γ-molybdenum monocarbide (P6̄m2) (+3% biaxial strain parallel to (101̄0)) was studied in hybrid DFT (HSE06) (remark: without LO-TO splitting), where its highest optical phonon frequency at Γ equals 590 1/cm. Within DFT-PBEsol, K2SrSnS4 (I-42m) (remark: without LO-TO splitting) is found to have a highest optical phonon frequency at Γ of 323 1/cm. Within hybrid DFT (HSE06), NaAlI4 (I-4) (on the lattice of CuAlI4) (remark: without LO-TO splitting) is found to have a highest optical phonon frequency at Γ of 349 1/cm. rhombohedral LuInSe₂ (R3m) (-0.5% biaxial strain parallel to (0001)) was studied in HISS (remark: without LO-TO splitting), where its highest optical phonon frequency at Γ equals 172 1/cm. Within DFT-PBEsol, monoclinic Mg₃CdSSeTe₂ (Cm) (P = 2 GPa) (remark: without LO-TO splitting) is found to have a highest optical phonon frequency at Γ of 334 1/cm. hexagonal HfZr₂VN₄ (P6̄m2) was studied in PET-MAD-S 1.6 (machine-learned potential) (remark: without LO-TO splitting), where its highest optical phonon frequency at Γ equals 683 1/cm. hexagonal W₃Te₄ (P6₃/m) (under uniaxial strain of +1.5% in the [11̄00] direction) was studied in DFT-PBEsol (remark: without LO-TO splitting), where its highest optical phonon frequency at Γ equals 206 1/cm. cubic Ag₂LiGaF₆ (Fm3̄m) was studied in DFT (r2SCAN) (remark: without LO-TO splitting), where its highest optical phonon frequency at Γ equals 571 1/cm. trigonal MoGe₂C₃ (P3m1) was studied in PET-OMat-S (machine-learned potential) (remark: without LO-TO splitting), where its highest optical phonon frequency at Γ equals 669 1/cm. Within DFT-PBEsol, orthorhombic PdSn (Cmcm) (remark: without LO-TO splitting) is found to have a highest optical phonon frequency at Γ of 181 1/cm. Within DFT-PBEsol, MoW3N4 (Amm2) (remark: without LO-TO splitting) is found to have a highest optical phonon frequency at Γ of 586 1/cm. trigonal InGa₂As₂Sb (P3m1) was studied in DFT-PBEsol (remark: without LO-TO splitting), where its highest optical phonon frequency at Γ equals 245 1/cm. BaNiO2 (Cmcm) (+1.2% shear strain between [001] and [010]) was studied in hybrid DFT (HSE06) (remark: without LO-TO splitting), where its highest optical phonon frequency at Γ equals 611 1/cm. As measured, GaN (F-43m) has a highest zone-centre phonon of 552 cm⁻¹. Within DFT (r2SCAN), tetragonal gallium mononitride (P4₂/mnm) (remark: without LO-TO splitting) is found to have a highest optical phonon frequency at Γ of 752 1/cm. Within DFT (r2SCAN), TlNaTeBr4Cl2 (C2) (on the lattice of KNaTeBr4Cl2) (remark: without LO-TO splitting) is found to have a highest optical phonon frequency at Γ of 242 1/cm. orthorhombic Fe₃PtMn₂ (Cmmm) (lattice parameters set to Fe₃PtPd₂ values) was studied in DFT (r2SCAN) (remark: without LO-TO splitting), where its highest optical phonon frequency at Γ equals 286 1/cm. rhombohedral In₅Ga₂Sb₇ (R3m) was studied in DFT (r2SCAN) (remark: without LO-TO splitting), where its highest optical phonon frequency at Γ equals 210 1/cm. cubic ScZrRh₂ (Fm3̄m) was studied in SG4 (remark: without LO-TO splitting), where its highest optical phonon frequency at Γ equals 248 1/cm. cubic ScZrRuCu (F4̄3m) was studied in DFT-PBEsol (remark: without LO-TO splitting), where its highest optical phonon frequency at Γ equals 242 1/cm. Within PET-OMat-S+D3(BJ) (machine-learned potential), MoSTe (Cm) (+1.5% uniaxial strain along [010]) (remark: without LO-TO splitting) is found to have a highest optical phonon frequency at Γ of 415 1/cm. cubic Gd₄Pd₃PtBi₄ (P4̄3m) was studied in PET-OMat-S (machine-learned potential) (remark: without LO-TO splitting), where its highest optical phonon frequency at Γ equals 130 1/cm. cubic VPd₃ (Pm3̄m) (+2.4% biaxial strain parallel to (111)) was studied in DFT (r2SCAN) (remark: not the ground state; without LO-TO splitting), where its highest optical phonon frequency at Γ equals 205 1/cm. Within vdW-DF-cx, cubic Cs₂LiAlCl₆ (Fm3̄m) (remark: without LO-TO splitting) is found to have a highest optical phonon frequency at Γ of 350 1/cm. cubic TaIrSi (F4̄3m) was studied in rev-vdW-DF2 (remark: without LO-TO splitting), where its highest optical phonon frequency at Γ equals 284 1/cm.